Within vdW-DF2, orthorhombic TiNbCu2 in #47 (on the lattice of TiMoCu2) is found to have a D(E) averaged from about 0.2 eV below to about 0.2 eV above EF of 0.973 states/eV per atom and an average electron speed at the Fermi level of 3.822 10⁵ m/s.

L12 YPt3 in #221 (+1% biaxial strain in the (001) plane) was studied in GGA-PBE, where its D(E) averaged from about 0.2 eV below to about 0.2 eV above EF equals 0.735 states/eV per atom, its average electron speed at the Fermi level equals 3.863 10⁵ m/s, its strain energy Es equals 2.437 meV per atom and its ⟨σ∥⟩ (tension positive) equals 2.175 GPa.

Within GGA-PBE, rock-salt ZrC in Fm-3m (at 8 GPa) is found to have a D(E) averaged from about 0.2 eV below to about 0.2 eV above EF of 0.151 states/eV per atom and an average electron speed at the Fermi level of 5.625 10⁵ m/s.

Within GGA-PBEsol, zeta′-Au5Sn (+2.4% uniaxial strain along [0001], other dimensions held) is found to have a D(E) averaged from about 0.2 eV below to about 0.2 eV above EF of 0.251 states/eV per atom, an intraband plasma frequency ωp (isotropic average) of 5.952 eV, an intraband plasma energy for polarisation parallel to the basal plane of 6.394 eV, a c-axis Drude plasma frequency of 4.950 eV, a direction-averaged ρλ of 13.73 10⁻¹⁶ Ω m² and a ρλ perpendicular to the c-axis of 11.78 10⁻¹⁶ Ω m².

D022 titanium trialuminide in #139 (-0.75% biaxial strain in the (001) plane) was studied in LDA, where its D(E) averaged from about 0.2 eV below to about 0.2 eV above EF equals 0.407 states/eV per atom, its average electron speed at the Fermi level equals 4.802 10⁵ m/s, its strain energy Es equals 1.555 meV per atom and its ⟨σ∥⟩ (tension positive) equals -2.248 GPa.

Within SCAN, fcc gold is found to have a D(E) averaged from about 0.2 eV below to about 0.2 eV above EF of 0.274 states/eV per atom and an average electron speed at the Fermi level of 13.89 10⁵ m/s.

MoPt2-type VPt2 in #71 was studied in r²SCAN+rVV10, where its D(E) averaged from about 0.2 eV below to about 0.2 eV above EF equals 0.633 states/eV per atom and its average electron speed at the Fermi level equals 5.016 10⁵ m/s.

B2 MgSc in #221 was studied in LDA, where its D(E) averaged from about 0.2 eV below to about 0.2 eV above EF equals 1.271 states/eV per atom, its average electron speed at the Fermi level equals 3.001 10⁵ m/s, its intraband plasma frequency ωp (isotropic average) equals 4.238 eV and its direction-averaged ρλ equals 9.750 10⁻¹⁶ Ω m².

Within AM05, tetragonal TiAg in #129 is found to have a D(E) averaged from about 0.2 eV below to about 0.2 eV above EF of 0.553 states/eV per atom and an average electron speed at the Fermi level of 4.217 10⁵ m/s.

Within vdW-DF2, NbCu in P63/mmc (remark: doubtful) is found to have a D(E) averaged from about 0.2 eV below to about 0.2 eV above EF of 0.909 states/eV per atom and an average electron speed at the Fermi level of 2.286 10⁵ m/s.

Within r²SCAN, tetragonal Zr2HfCN2 in #139 is found to have a D(E) averaged from about 0.2 eV below to about 0.2 eV above EF of 0.244 states/eV per atom, a Voigt–Reuss–Hill shear modulus of 183.3 GPa, an E_Hill of 444.5 GPa, a C11 of 500.9 GPa, a C12 of 162.9 GPa and a C13 of 115.2 GPa.

tetragonal ruthenia (RuO2) in #136 (at 6 GPa) was studied in WC, where its D(E) averaged from about 0.2 eV below to about 0.2 eV above EF equals 0.538 states/eV per atom.

cubic LiNi2Sn in #225 was studied in LDA, where its D(E) averaged from about 0.2 eV below to about 0.2 eV above EF equals 0.584 states/eV per atom and its average electron speed at the Fermi level equals 5.530 10⁵ m/s.

cubic metallic silver (Ag) in #225 was studied in GGA-PBE, where its D(E) averaged from about 0.2 eV below to about 0.2 eV above EF equals 0.271 states/eV per atom, its average electron speed at the Fermi level equals 14.21 10⁵ m/s, its intraband plasma frequency ωp (isotropic average) equals 9.054 eV and its direction-averaged ρλ equals 8.753 10⁻¹⁶ Ω m². When Ag (Fm-3m) is measured, the plasma energy is 9.02 eV (Drude fit to optical data).

trigonal NbTi2C3 in #164 was studied in GGA-PBEsol, where its D(E) averaged from about 0.2 eV below to about 0.2 eV above EF equals 0.277 states/eV per atom, its intraband plasma frequency ωp (isotropic average) equals 5.036 eV, its intraband plasma energy for polarisation parallel to the basal plane equals 4.854 eV, its c-axis Drude plasma frequency equals 5.383 eV, its direction-averaged ρλ equals 11.96 10⁻¹⁶ Ω m² and its ρλ perpendicular to the c-axis equals 12.98 10⁻¹⁶ Ω m².

Within GGA-PBE, Ca2N in R-3m (at 2 GPa) is found to have a D(E) averaged from about 0.2 eV below to about 0.2 eV above EF of 0.302 states/eV per atom, an average electron speed at the Fermi level of 4.590 10⁵ m/s, an intraband plasma frequency ωp (isotropic average) of 2.747 eV, an intraband plasma energy for polarisation parallel to the basal plane of 3.281 eV, a c-axis Drude plasma frequency of 1.057 eV and a direction-averaged ρλ of 30.40 10⁻¹⁶ Ω m². When Ca2N (R-3m) at ambient pressure is measured, the plasma energy is 2.78 eV (Drude-Lorentz fit to reflectivity).

L10 PtZn in #123 (at 5 GPa) was studied in GGA-PBEsol, where its D(E) averaged from about 0.2 eV below to about 0.2 eV above EF equals 0.212 states/eV per atom, its average electron speed at the Fermi level equals 11.55 10⁵ m/s, its Voigt–Reuss–Hill shear modulus equals 81.35 GPa, its E_Hill equals 218.3 GPa, its C11 equals 373.4 GPa and its C12 equals 132.0 GPa.

hexagonal nickel monoaluminide (NiAl) in #187 (on the lattice of TiAl) was studied in GGA-PBE, where its D(E) averaged from about 0.2 eV below to about 0.2 eV above EF equals 0.770 states/eV per atom, its average electron speed at the Fermi level equals 3.738 10⁵ m/s, its highest spin magnetic moment among all atomic sites equals 0.000 μB, its intraband plasma frequency ωp (isotropic average) equals 4.786 eV, its intraband plasma energy for polarisation parallel to the basal plane equals 3.987 eV and its c-axis Drude plasma frequency equals 6.076 eV.

Within LDA, hexagonal LaAuGe in #186 (at 2 GPa) (remark: doubtful) is found to have a D(E) averaged from about 0.2 eV below to about 0.2 eV above EF of 0.273 states/eV per atom.

CoGe in Pm-3m was studied in LDA, where its D(E) averaged from about 0.2 eV below to about 0.2 eV above EF equals 0.786 states/eV per atom, its average electron speed at the Fermi level equals 3.137 10⁵ m/s, its degree of spin polarisation around EF equals -47.78 %, its Voigt–Reuss–Hill shear modulus equals 32.08 GPa, its E_Hill equals 90.91 GPa and its C11 equals 222.2 GPa.

Within GGA-PBEsol, cubic Hf3VN4 in #221 (remark: not the ground state) is found to have a D(E) averaged from about 0.2 eV below to about 0.2 eV above EF of 0.452 states/eV per atom, a degree of spin polarisation around EF of 26.26 %, a Voigt–Reuss–Hill shear modulus of 173.5 GPa, an E_Hill of 429.4 GPa, a C11 of 624.0 GPa and a C12 of 96.94 GPa.

tetragonal TiNb2Ru3 in #123 was studied in r²SCAN, where its D(E) averaged from about 0.2 eV below to about 0.2 eV above EF equals 0.917 states/eV per atom, its intraband plasma frequency ωp (isotropic average) equals 5.283 eV, its intraband plasma energy for polarisation parallel to the basal plane equals 5.431 eV, its c-axis Drude plasma frequency equals 4.976 eV, its direction-averaged ρλ equals 7.754 10⁻¹⁶ Ω m² and its ρλ perpendicular to the c-axis equals 8.205 10⁻¹⁶ Ω m².

HfTiCN in P4/mmm was studied in LDA, where its D(E) averaged from about 0.2 eV below to about 0.2 eV above EF equals 0.286 states/eV per atom and its average electron speed at the Fermi level equals 6.808 10⁵ m/s.

Within GGA-PBEsol, tetragonal Ta2RhCu in #139 is found to have a D(E) averaged from about 0.2 eV below to about 0.2 eV above EF of 0.808 states/eV per atom, an average electron speed at the Fermi level of 4.555 10⁵ m/s, a Voigt–Reuss–Hill shear modulus of 57.20 GPa, an E_Hill of 158.3 GPa, a C11 of 255.7 GPa and a C12 of 240.7 GPa.